First-principles data

According to rev-vdW-DF2, an In₅PAs₄(112̄0) slab [R3m, rhombohedral] (8.6 Å slab) has a calculated band gap of 0.86 eV.
At the PBE level, the (10-10) surface of Cs2ClBr [R-3m] (7.4 Å film) shows a calculated band gap of 3.62 eV.
At the HSEsol level, the (311) surface of antifluorite Mg2Ge [Fm-3m] (9.6 Å film) shows a calculated band gap of 0.00 eV. As measured, bulk Mg2Ge (antifluorite, Fm-3m) has a band gap of 0.54 eV (298 K).
At the HSE06 level, KAgTe [P4/nmm] shows a calculated band gap of 1.63 eV.
At the HSE06@PBE level, a MgCdSSe(112̄0) slab [P3m1, trigonal] (4.2 Å slab) shows a calculated band gap of 3.60 eV.
At the r2SCAN level, the (0001) surface of Nb3S4 [P63/m] (6.7 Å film) shows a calculated band gap of 0.00 eV. Experiment gives bulk Nb3S4 (P63/m) a band gap of 0 eV (a metal, no gap).
At the HSE06 level, tetragonal BaTiO₃ shows a calculated band gap of 3.27 eV. Experimentally, BaTiO3 (P4mm) has a band gap of 3.3 eV (n-type).
At the LDA level, a polar orthorhombic HfO₂(100) slab [Pca2₁, orthorhombic] (5.2 Å slab) (remark: doubtful: a label or description may not fit the structure that was computed) shows a calculated band gap of 4.05 eV. Experimentally, bulk HfO2 (phase not stated) has a band gap of 5.8 eV (approximate).
At the GLLB-SC level, the (10-10) surface of GaSc2N3 [P-3m1] (5.5 Å film) shows a calculated band gap of 3.86 eV.
According to PBEsol, the (11-20) surface of MgGeN2 [R-3m] (7.4 Å film) has a calculated band gap of 0.33 eV. Experimentally, MgGeN2 (Pna21) has a band gap of 4.28 eV (film, optical transmittance).
At the optB88-vdW level, a 2D form of 2H-WTe₂ (4L) shows a calculated band gap of 0.92 eV. In the lab, WTe2 (6-layer polytype, Pmn21) shows a band gap of 0.03 eV (film, doped, 2 layers, 10 K, ARPES).
At the r²SCAN+D3(BJ) level, a sheet of hexagonal GaTe [P63/mmc] (1 layer) shows a calculated band gap of 1.84 eV. In the lab, GaTe (P63/mmc) shows a smallest direct gap of 1.45 eV (film, optical transmission).
According to HSE06, rutile TiO2 [P42/mnm] has a calculated band gap of 3.31 eV. In the lab, it shows a band gap of 3.1 eV (rutile).
According to TPSS, In₂TeS [Pmn2₁, orthorhombic] has a calculated band gap of 0.40 eV.
According to PBE, CsPbI2Cl [P4/mmm] has a calculated band gap of 1.55 eV.
According to PBE+D3(BJ), SbNbS₄ [P2/m, monoclinic] has a calculated band gap of 0.00 eV.
According to r²SCAN+rVV10, HfSn3Se8 [P-3m1] has a calculated band gap of 0.26 eV.
At the PBEsol level, a 2D form of WMoSe₂STe shows a calculated band gap of 1.49 eV.
At the r2SCAN level, Cs₃RbPt₂Cl₁₂ [P4̄m2, tetragonal] shows a calculated band gap of 2.25 eV.
According to HSE06@PBE, a β-Si₃N₄(0001) slab [P6₃/m, hexagonal] (4.4 Å slab) has a calculated band gap of 2.66 eV. When bulk Si3N4 (amorphous) is measured, the band gap is 5.0 eV (stoichiometric).
According to PBE, the (111) surface of ceria (CeO2) [Fm-3m] (6.3 Å film) has a calculated band gap of 1.77 eV. Experimentally, bulk CeO2 (fluorite, Fm-3m) has a band gap of 3.2 eV (single crystal, UV-visible absorption).
At the PBEsol level, a Cd₅S₃Se₂(100) slab [I4̄m2, tetragonal] (6.3 Å slab) shows a calculated band gap of 1.53 eV.
At the LDA level, SnSiGe₂ [P4̄m2, tetragonal] (remark: doubtful: so small a gap may close between the k-points) shows a calculated band gap of 0.03 eV.
According to HSE03, CrTaO4 [I41md] has a calculated band gap of 3.42 eV. Measurements on CrTaO4 (alloy, P42/mnm) find a band gap of 2.82 eV (UV-vis diffuse reflectance).
At the HSE06@PBE level, the (110) surface of zinc-blende SiGe [F-43m] (9.9 Å film, hydrogen-capped) shows a calculated band gap of 1.74 eV. In the lab, Si0.5Ge0.5 (alloy, amorphous) shows an optical gap of 1.43 eV (film, hydrogenated a-Si,Ge:H, about 50 at.% Ge, magnetron sputtered, Tauc plot).
At the GLLB-SC level, CaSrF₄ [R3̄m, rhombohedral] shows a calculated band gap of 12.80 eV.
According to HSEsol, Sn7PbS2Se2Te4 [P1] (remark: doubtful: the gap is so narrow that the bands may be crossed or inverted) has a calculated band gap of 0.02 eV.
At the WC level, Cd₃ZnSSe₃ [Cm, monoclinic] shows a calculated band gap of 0.76 eV.
According to PBE, AgCu2Sn [Cmcm] has a calculated band gap of 0.00 eV.
According to HSE06@PBE, a 2D form of Bi₂Te₃ [R3̄m, rhombohedral] (1 ML) has a calculated band gap of 1.50 eV. As measured, Bi2Te3 (R-3m) has a band gap of 0.1 eV (film, 2 layers, Scanning tunnelling spectroscopy).
According to PBE, InGa₂AlSb₂As₂ [Cm, monoclinic] has a calculated band gap of 0.00 eV.
According to PBE+D3, a sheet of CaMg2I6 [C2/m] (1 layer) has a calculated band gap of 3.62 eV.